First-principles data

With DFT-PBE, we obtain for CaF2-type PtGa₂ an elastic stiffness coefficient c44 of 27.51 GPa. With PET-OMat-S (machine-learned potential), we obtain for Cd₂Sn₂S₃Te (P3m1) an elastic stiffness coefficient c44 of 8.66 GPa. Calculations on cristobalite-type GeO₂ (P4₁2₁2) with SevenNet-l3i5 (machine-learned potential) yield an elastic stiffness coefficient c44 of 40.73 GPa. With GFN1-xTB (tight binding), we obtain for hexagonal diamond Si (P63/mmc) an elastic stiffness coefficient c44 of 34.66 GPa. With DFT-PBEsol, we obtain for B2 RuAl (Pm-3m) an elastic stiffness coefficient c44 of 137.3 GPa, a Poisson's ratio (Hill) of 0.277, a longitudinal acoustic velocity (polycrystalline average) of 6.808 km s⁻¹, an isotropic aggregate VS of 3.783 km s⁻¹ and a θD from elastic constants of 531.1 K. Measurements on it find a Poisson's ratio of 0.28 (polycrystal, experimental column of Table 8). With DFT-r2SCAN, we obtain for CsCl-type NiAl an elastic stiffness coefficient c44 of 134.8 GPa, a Poisson's ratio (Hill) of 0.294, a longitudinal acoustic velocity (polycrystalline average) of 6.888 km s⁻¹, an isotropic aggregate VS of 3.721 km s⁻¹ and a θD from elastic constants of 544.1 K. Experiment gives NiAl (Pm-3m) a C44 of 112.1 GPa (single crystal) and a Poisson's ratio of 0.307. Calculations on Li8SnO6 (P63cm) with MACE-MPA-0+D3(BJ) (machine-learned potential) yield an elastic stiffness coefficient c44 of 52.41 GPa, a Poisson's ratio (Hill) of 0.269, a longitudinal acoustic velocity (polycrystalline average) of 6.881 km s⁻¹, an isotropic aggregate VS of 3.865 km s⁻¹ and a θD from elastic constants of 595.5 K. Calculations on HfZrC2 (P4/mmm) with MACE-MPA-0 (machine-learned potential) yield an elastic stiffness coefficient c44 of 195.7 GPa, a Poisson's ratio (Hill) of 0.216, a longitudinal acoustic velocity (polycrystalline average) of 7.563 km s⁻¹, an isotropic aggregate VS of 4.552 km s⁻¹ and a θD from elastic constants of 639.1 K.